Calculated properties

According to HSE06, Tl$_3$PS$_4$ (P$\bar{1}$, no. 2) has a calculated minimum vertical gap between the valence and conduction bands of 2.87 eV. In the lab, Tl3PS4 (Pnma) shows a band gap of 2.2 eV (from P K emission and absorption edges, error 0.3 eV, X-ray emission and absorption). According to HSE06, MgCdTe$_2$ (Pmc2$_1$, no. 26) has a calculated minimum vertical gap between the valence and conduction bands of 2.42 eV. According to r²SCAN, CuBeP (F-43m) has a calculated minimum vertical gap between the valence and conduction bands of 1.84 eV. According to r2SCAN+U+rVV10, Fe(OH)3·H2O (Pc) has a calculated minimum vertical gap between the valence and conduction bands of 3.22 eV. At the HSE06 level, TlReO4 (I41/amd) shows a calculated minimum vertical gap between the valence and conduction bands of 4.30 eV. At the HSE06 level, RbCo$_2$GeO$_6$ (P312, no. 149) shows a calculated minimum vertical gap between the valence and conduction bands of 3.01 eV. According to HSE06, NbTeSeBr$_2$ (C2/m, no. 12) has a calculated minimum vertical gap between the valence and conduction bands of 1.46 eV and a calculated band gap with SOC of 1.20 eV. At the r2SCAN+D4 level, GeHCl$_2$F (P2$_1$/c, no. 14) shows a calculated minimum vertical gap between the valence and conduction bands of 5.58 eV. According to HSE06, BiCdO$_2$I (I4mm, no. 107) has a calculated minimum vertical gap between the valence and conduction bands of 2.79 eV. Experiment gives BiCdO2I (alloy, I4/mmm) a band gap of 2.52 eV (nanostructure, optical absorption edge). According to HSE06, Sr$_3$PCl$_3$ (Pm$\bar{3}$m, no. 221) has a calculated minimum vertical gap between the valence and conduction bands of 2.48 eV. According to r2SCAN+U, Mo2O5 (C2/c) has a calculated minimum vertical gap between the valence and conduction bands of 1.35 eV. According to r²SCAN, K2CoMn2S4 (C222) has a calculated minimum vertical gap between the valence and conduction bands of 1.11 eV. According to r²SCAN, LiCr$_2$H$_6$ (P4$_2$/mnm, no. 136) has a calculated minimum vertical gap between the valence and conduction bands of 0.66 eV. At the HSE06 level, B$_3$PS$_3$ (C222$_1$, no. 20) shows a calculated minimum vertical gap between the valence and conduction bands of 2.08 eV. According to r2SCAN+rVV10, TeI2 (C2/m) has a calculated minimum vertical gap between the valence and conduction bands of 0.32 eV. At the HSE06 level, Au$_3$NbTe$_4$ (P$\bar{4}$2m, no. 111) shows a calculated minimum vertical gap between the valence and conduction bands of 0.44 eV. At the HSE06 level, K3Au3Bi2 (R-3m) shows a calculated minimum vertical gap between the valence and conduction bands of 1.22 eV. According to HSE06, RbLaTa2O7 (P312) (no spin) has a calculated minimum vertical gap between the valence and conduction bands of 6.09 eV and a crystallographic density D$_x$ of 4.50 g/cm3. At the HSE06 level, KAl$_2$F$_7$ (I4/mmm, no. 139) shows a calculated minimum vertical gap between the valence and conduction bands of 7.53 eV. At the PBE level, Ag$_2$NiCl$_4$ (Cmmm, no. 65) shows a calculated minimum vertical gap between the valence and conduction bands of 0.78 eV. According to HSE06, CsLi$_3$Cd$_2$Se$_4$ (P3m1, no. 156) has a calculated minimum vertical gap between the valence and conduction bands of 1.97 eV. At the HSE06 level, BaMg$_2$P$_2$ (P$\bar{3}$m1, no. 164) shows a calculated minimum vertical gap between the valence and conduction bands of 2.50 eV. At the HSE06 level, Li2PtO2 (Immm) shows a calculated minimum vertical gap between the valence and conduction bands of 3.80 eV and a crystallographic density D$_x$ of 7.69 g/cm3. At the HSE06 level, Li$_2$Hf$_3$O$_7$ (P2$_1$/m, no. 11) shows a calculated minimum vertical gap between the valence and conduction bands of 6.03 eV, a calculated band gap with SOC of 6.03 eV, a crystallographic density D$_x$ of 7.04 g/cm3 and an energy relative to competing phases of 127 meV per atom. At the HSE06 level, MgZrN$_2$ (I4$_1$/amd, no. 141) shows a calculated minimum vertical gap between the valence and conduction bands of 1.60 eV. According to r2SCANh, Hf$_2$SnO$_6$ (P2$_1$/c, no. 14) has a calculated minimum vertical gap between the valence and conduction bands of 5.03 eV, a calculated band gap with SOC of 4.98 eV, a crystallographic density D$_x$ of 9.10 g/cm3 and an energy relative to competing phases of 45 meV per atom. According to r²SCAN, wurtzite BeO (P6$_3$mc, no. 186) has a calculated minimum vertical gap between the valence and conduction bands of 8.55 eV. As measured, it has a band gap of 10.59 eV (wurtzite). At the HSE06 level, K2TeOF4 (Cmcm) shows a calculated minimum vertical gap between the valence and conduction bands of 6.55 eV. According to HSE06, LiAgTe (F$\bar{4}$3m, no. 216) has a calculated minimum vertical gap between the valence and conduction bands of 1.65 eV. At the HSE06 level, RbCu$_2$I$_3$ (Cmcm, no. 63) shows a calculated minimum vertical gap between the valence and conduction bands of 3.16 eV. At the HSE06 level, K4MgTe3O12 (P1) shows a calculated minimum vertical gap between the valence and conduction bands of 3.13 eV. At the PBE0 level, BaTa$_2$O$_6$ (P$\bar{3}$1m, no. 162) shows a calculated minimum vertical gap between the valence and conduction bands of 6.90 eV and a crystallographic density D$_x$ of 7.01 g/cm3. Experiment gives BaTa2O6 (hexagonal, P6/mmm) a density of 7.65 g/cm³ (experimental density). Experiment gives BaTa2O6 (tetragonal, P4/mbm) a band gap of 3.8 eV.